1. Ti8N5 (P-4m2), (001) surface plane: BEEF-vdW, on RPBE's structures BEEF-vdW hydrogen adsorption energy E_ads -0.67 eV
2. W3Mo5 (Pmm2): r2SCAN shear modulus μ 139 GPa, tensile modulus 360 GPa
3. As4Te4 (P21/c), (001) surface: r²SCAN+rVV10 surface energy 0.25 J/m^2
4. LiTi16C8As7 (P-6m2): r2SCAN calculated E_gap 0.00 eV
5. Mg3Rh3Ga (I4mm): LDA shear modulus μ 69 GPa, tensile modulus 170 GPa
6. Ga2SiTe (P-4m2), (112) surface plane: r²SCAN+rVV10 surface energy 0.80 J/m^2
7. half-Heusler ScPdSb (F-43m): r2SCAN shear modulus μ 51 GPa, tensile modulus 132 GPa
8. Sc3SiTe2 (I4/mmm): r2SCAN mass density 4.80 g/cm³, signed distance to the hull of all other phases (positive above) 60 meV/atom, E_coh 4.69 eV/atom, DOS at E_F 0.40 per eV per atom
9. GaSn2As (I-42d): r²SCAN+rVV10 shear modulus μ 30 GPa, tensile modulus 76 GPa
10. Mg3Hg2Te5 (I-4m2): HSE06 with spin-orbit coupling where it matters, averaged at 300 K, over all directions direction-averaged hole mass from HSE06 0.70 m_0
11. Co7Si16Sb (Fm-3m): r2SCAN shear modulus μ 66 GPa, tensile modulus 174 GPa
12. ScTiAs (P4/nmm), (001) surface: r2SCAN work function φ 2.33 eV
13. CuSbP2Te6 (R-3), (0001) surface: the study of adsorption in HSE06+D4 (starting from r²SCAN+rVV10's structures) (remark: at this coverage) hydrogen adsorption energy E_ads at the HSE06-D4 level 0.83 eV
14. La3Pt2Cu (Cmcm): r²SCAN+rVV10 magnetic moment 0.00 Bohr magnetons per atom
15. Ba2CuScO4 (P4/mmm): an optimally tuned hybrid with spin-orbit coupling calculated E_gap 3.98 eV
16. TiTaSe (P4/nmm): r²SCAN+rVV10 (remark: the magnetic order is undecided) magnetic moment 0.00 Bohr magnetons per atom
17. Mg2CdTeSe2 (Cmc2_1): HSE06 magnetic moment 0.00 Bohr magnetons per atom
18. Li4Fe3Cr3Sb2O16 (Cm): HSE06 calculated E_gap 3.14 eV
19. Zr15WSi16 (Cm): r2SCAN ΔH_f -0.90 eV/atom
20. Ti4SnO10 (P-1), (-111) surface plane: r2SCAN VBM depth below vacuum 7.92 eV
21. Rh5Ga2As (Pbam), (041) surface plane: r2SCAN surface energy 1.72 J/m^2
22. MoPt3Si4 (Pnma): PBEsol V/N 14.6 A^3/atom [observed: volume = 14.63 Å³/atom (297 K, diffraction)]
23. Nd5Pd2Bi (I4/mcm): r2SCAN V/N 28.7 A^3/atom
24. Ni4InSb (P-6m2): r2SCAN magnetic moment 0.00 Bohr magnetons per atom